r2SCAN gives the Mn-Fe compound Mn₃Fe₄ (space group I4/mmm) a cell volume per atom of 12.6 A^3/atom.

r2SCAN gives RhPSe (space group Pbca) a cell volume per atom of 16.8 A^3/atom.

r2SCAN gives Y₃RuO₆ (yttrium ruthenium oxide) (space group R3̄) a cell volume per atom of 13.0 A^3/atom.

r2SCAN gives KO2 (space group C2/c) a cell volume per atom of 19.1 A^3/atom. In the lab, KO2 (I4/mmm) shows a volume of 18.16 Å³/atom (diffraction).

r2SCAN predicts that Ba₂Ru₂O₇ (barium ruthenium oxide) (space group Ima2) has a cell volume per atom of 14.1 A^3/atom.

r2SCAN predicts that LiCu2 (space group Fd-3m) has a cell volume per atom of 13.3 A^3/atom.

r2SCAN predicts that NaLi₈NSe₃ (space group Pm3̄m) has a cell volume per atom of 15.0 A^3/atom.

r2SCAN predicts that bromellite (BeO) has a cell volume per atom of 6.8 A^3/atom. In the lab, it shows a volume of 6.90 Å³/atom (diffraction).

r2SCAN gives Sr₃RuO₆ (strontium ruthenium oxide) (space group R3̄) a cell volume per atom of 15.8 A^3/atom.

r2SCAN gives rock-salt CrN a cell volume per atom of 8.9 A^3/atom. In experiments on it, the volume is 8.92 Å³/atom (diffraction).

BEEF-vdW predicts that the La-Mg-Ni compound LaMgNi₄ (space group F4̄3m) has a cell volume per atom of 15.5 A^3/atom.

r2SCAN gives RhPdSb (rhodium palladium antimonide) (space group P4/nmm) a cell volume per atom of 17.6 A^3/atom.

r2SCAN predicts that Zn₂Ge₂As₃P (space group C2) has a cell volume per atom of 21.8 A^3/atom.

r2SCAN predicts that ScPd6Bi (space group P4/mmm) has a cell volume per atom of 16.4 A^3/atom.

r2SCAN+rVV10 gives GaAlTe3 (space group Cc) a cell volume per atom of 31.4 A^3/atom.

r2SCAN+rVV10 gives La₂Si₃O₉ (space group P6₃/m) a cell volume per atom of 14.2 A^3/atom.

HSE06 gives LaAs₂ (lanthanum arsenide) (space group P2₁/c) a cell volume per atom of 25.1 A^3/atom. As measured, LaAs2 (Cc) has a volume of 24.90 Å³/atom (295 K, diffraction).

r2SCAN gives the Zr-Zn-Al compound Zr₂Zn₂Al (space group I4/mmm) a cell volume per atom of 17.7 A^3/atom.

r2SCAN predicts that Ti2TaMo2 (space group R-3m) has a cell volume per atom of 16.4 A^3/atom.

r2SCAN predicts that AgGa2Te3I (space group Cm) has a cell volume per atom of 33.5 A^3/atom.

r2SCAN gives LaO(O₂) (space group Cmcm) a cell volume per atom of 13.5 A^3/atom.

r2SCAN predicts that Er₃Co₂Ge₄ (erbium cobalt germanide) (space group C2/m) has a cell volume per atom of 18.2 A^3/atom.

r2SCAN+rVV10 gives SnGeTe₂ (space group R3̄m) a cell volume per atom of 28.9 A^3/atom.

r2SCAN+rVV10 predicts that Bi2O2(SO3) (space group P1) has a cell volume per atom of 14.1 A^3/atom.